Compound	Space group	Method	Remark	Magnetization M [μ_B/atom]	experiment
BiNaS2	C2/c, No. 15	HSE06+D3	-	0.0	-
Ir2ReGe5As2	I4mm, No. 107	DFT-r2SCAN	-	0.0	-
In2NbSc	P4/mmm, No. 123	DFT-r2SCAN	-	0.2	-
Hg7O6F2	C2, No. 5	r²SCAN+rVV10	-	0.0	-
LaRu2B6	Immm	DFT-r2SCAN	-	0.0	-
HfReBN	Cmcm	DFT-PBE	-	0.0	-
Ru3CoCa2Si4	P-4m2, No. 115	DFT-r2SCAN	-	0.0	-
GaCoMn2	P4122, No. 91	DFT-r2SCAN	-	0.0	GaCoMn2 (F-43m): saturation moment per atom 0.525 μB (5 K, magnetometry)
FeRb2O3	C2/m, No. 12	r²SCAN+U	-	0.0	-
Cu3Ba2O4Cl2	I4/mmm, No. 139	r²SCAN+rVV10	-	0.0	-
double perovskite VNaCs2Cl6	-	DFT-PBE	-	0.2	-
Y3LuH4	Fm-3m, No. 225	DFT-r2SCAN	-	0.0	-
AlZnKAs2	P3m1, No. 156	r²SCAN+rVV10	-	0.0	-
SrBa2Cl6	P-62m, No. 189	r²SCAN+rVV10	-	0.0	-
W2NaO6	I4mm, No. 107	r²SCAN+U	the magnetic order is undecided	0.1	-
MoP2	C2/m, No. 12	DFT-r2SCAN	-	0.0	-
WCdRa2O6	I-42m, No. 121	r²SCANh	-	0.0	-
S4B2Br8	P-1, No. 2	r²SCAN+rVV10	-	0.0	-
V2AsF3	I4/mmm	r²SCAN+U	-	0.0	-
rock-salt CaSe	Fm-3m	DFT-r2SCAN	-	0.0	-
Re3TlTe4Cl2	I-4m2, No. 119	r²SCAN+rVV10	-	0.0	-
Sn3FeO3N	Imm2, No. 44	r²SCAN+rVV10	-	0.0	-
BaMgSbF	P4/nmm	DFT-HSE06	-	0.0	-
Cu3KS2	R-3m, No. 166	DFT-PBE	-	0.0	-